alumotantite (AlTaO4), (010) facet, t_film = 16.9 Å; HSE06@PBE; computed direct gap Eg,dir: 5.261 eV
(110)-oriented B1 NaCl surface, t_film = 9.9 Å; HSEsol; computed direct gap Eg,dir: 5.577 eV; vs observed: bulk NaCl (NaCl type, Fm-3m): band gap 8.5 eV
GeSiO4 (space group P21), (100) surface, 4.4 Å film; HSE06@PBE; computed direct gap Eg,dir: 6.232 eV
(10-10)-oriented wurtzite InAs surface, t_film = 3.7 Å; WC; computed direct gap Eg,dir: 1.593 eV; vs observed: InAs (wurtzite, P63mc): band gap 0.44 eV (nanostructure, 300 K, polarized photocurrent spectroscopy)
(100)-oriented SnSiO4 surface (space group P-421m), t_film = 6.7 Å; HSE06@PBE; computed direct gap Eg,dir: 3.658 eV
LiBiBr4 (space group C2/m), sheet, N = 2 layers; PBE+D3(BJ); computed direct gap Eg,dir: 2.630 eV
(11-20)-oriented Ga3AlP2As2 surface (space group R3m), t_film = 9.8 Å; DFT-LDA; computed direct gap Eg,dir: 1.169 eV
α-quartz SiO2 (space group P3221), (10-10) surface, 11.4 Å film; DFT (PBEsol); computed direct gap Eg,dir: 2.594 eV; vs observed: bulk SiO2 (P42/mnm): optical gap 8.75 eV (single crystal, 290 K, optical absorption threshold)
MgZnF4 (space group Cmmm), (010) surface, 13.5 Å film; GLLB-SC; computed direct gap Eg,dir: 7.653 eV
Bi3SbS2TeSe3 (space group Cm), sheet, thickness 1 layer; PBEsol+D3; computed direct gap Eg,dir: 1.148 eV
2H-LiNbS2; HSE06@PBE; computed direct gap Eg,dir: 2.040 eV
LiAlO2 (space group P41212), (001) surface, 14.1 Å film; PBE0@PBE; computed direct gap Eg,dir: 6.360 eV
Ga2AlNP2 (space group Imm2); HSE06@PBE; computed direct gap Eg,dir: 1.160 eV
Sb2Se2Te (space group R3m), sheet, N = 2 layers; r2SCAN+D3(BJ); computed direct gap Eg,dir: 0.541 eV
Mo2Se3Te (space group Cm); HSE06@PBE; computed direct gap Eg,dir: 1.525 eV; vs observed: Mo2Se3Te (alloy, P63/mmc): optical gap 1.42 eV (1 layer, photoluminescence peak)
(11-20)-oriented CdHgZnSe3 surface (space group P3m1), t_film = 6.4 Å; hybrid DFT (HSE06); computed direct gap Eg,dir: 2.071 eV